Simulation summary

Compound	Symmetry	System	experimental value	Functional	Volume [Å^3/atom]
ZrSe2	R-3m	-	-	LDA	25.0
Hg3Zn5S5Se3	P3m1	-1.2% equibiaxial strain in (0001)	-	HSE06	22.9
BaCu2InS4	I222	-	-	HISS	22.2
Pb3Zn2S4Te	R3m	-	-	HISS	29.8
Y3NbO7	Cmcm	-	-	PBEsol	12.8
Al4AsS3	I4/mmm	-	-	TM	16.9
Rb2GaAlO4	I-4	-	-	PET-MAD-S 1.6 (machine-learned potential)	15.9
CsCdTlCl6	P312	-1.5% biaxial strain in the (0001) plane	-	r2SCAN+rVV10	33.5
BaMgAl3	F222	-	-	BEEF-vdW	25.1
Ca2Sn4SeS5	Cmmm	-	-	HSE06	24.7
Ge3SeTe2	Immm	-	-	PBEsol	24.3
MgCdZn4Te6	Pmm2	-	-	r²SCAN	30.5
In2AlGaS4	I-42m	-	-	PBEsol	22.2
Rb4ZnP2	R-3m	-	-	HISS	38.5
Hf2ZrIr6Pt3	C2/m	+0.75% biaxial strain in the (001) plane	-	HSEsol	15.3
La2Ir3Ge	R-3m	-	-	r²SCAN	19.1
HgZn7S6Te2	P3m1	+1% equibiaxial strain in (0001)	-	Stillinger-Weber (force field)	23.0
MoCuZn	P4mm	-	-	PET-OMAD-S (machine-learned potential)	13.4
TaN	I41md	-	TaN (P6/mmm): volume 11.31 Å³/atom (diffraction)	PBEsol	10.6
CdAlBiTe	R3m	-	-	LDA	32.0
Ga3Al3As4Sb2	Cm	-	-	HISS+SOC	24.5
Sn2Ge2STe3	Pm	-	-	r2SCAN+rVV10	28.7
RbCs2TeF	P4/mmm	-	-	WC	36.6
antiperovskite Sc3InN	Pm-3m	-2.4% uniaxial strain along [110]	unstrained Sc3InN (Pm-3m): volume 17.60 Å³/atom (diffraction)	HISS	17.3